{"formula": "hexagonal AsCa2H3O6", "sg": "P-62m, No. 189", "xc": "GW (G₀W₀@PBE)", "calculated band gap [eV]": 3.02}
{"formula": "trigonal CGe", "sg": "P3m1, No. 156", "case": "biaxially strained by -4.5% in the (0001) plane, cell otherwise fixed", "xc": "DFT (LDA)", "calculated band gap [eV]": 2.00}
{"formula": "monoclinic Ag5NiSn2", "sg": "Pm, No. 6", "case": "under biaxial strain of +2.4% in the (100) plane", "xc": "DFT (PBEsol)", "calculated band gap [eV]": 0.00}
{"formula": "tetragonal Au3Li", "sg": "I4/mmm, No. 139", "case": "under biaxial strain of +2.25% in the (001) plane", "xc": "DFT (PBE)", "calculated band gap [eV]": 0.00}
{"formula": "trigonal Al2InN4Sc", "sg": "P3m1, No. 156", "xc": "hybrid DFT (HSE06)", "calculated band gap [eV]": 2.65}
{"formula": "cubic Cu3HfNaSe4", "sg": "P-43m, No. 215", "xc": "revPBE", "calculated band gap [eV]": 1.42}
{"formula": "tetragonal Ba2O6TiZr", "sg": "P4mm, No. 99", "case": "under biaxial strain of -1.2% in the (001) plane", "xc": "r2SCAN+rVV10", "calculated band gap [eV]": 2.17, "observed": "unstrained Ba2O6TiZr (alloy, Pm-3m): band gap 3.3 eV (diffuse reflectance)"}
{"formula": "La2CdGe", "sg": "Amm2", "xc": "DFT (PBEsol)", "calculated band gap [eV]": 0.00}
{"formula": "WSSe", "sg": "P-3m1", "case": "-2.4% biaxial strain in the (0001) plane", "xc": "GW (G₀W₀@PBE)", "remark": "doubtful", "calculated band gap [eV]": 1.27, "observed": "WSSe (P3m1): optical gap 1.89 eV (film, 1 layer, 4 K, reflectance contrast and photoluminescence)"}
{"formula": "AlP", "sg": "P63/mmc", "xc": "rev-vdW-DF2", "calculated band gap [eV]": 0.63, "observed": "AlP (F-43m): band gap 2.43 eV"}
{"formula": "orthorhombic MoO9W2", "sg": "Cmmm, No. 65", "case": "uniaxial [001] strain of +3%", "xc": "HSE06@PBE", "calculated band gap [eV]": 1.81}
{"formula": "WTiCV", "sg": "R3m", "xc": "PBE+rVV10L", "calculated band gap [eV]": 0.00}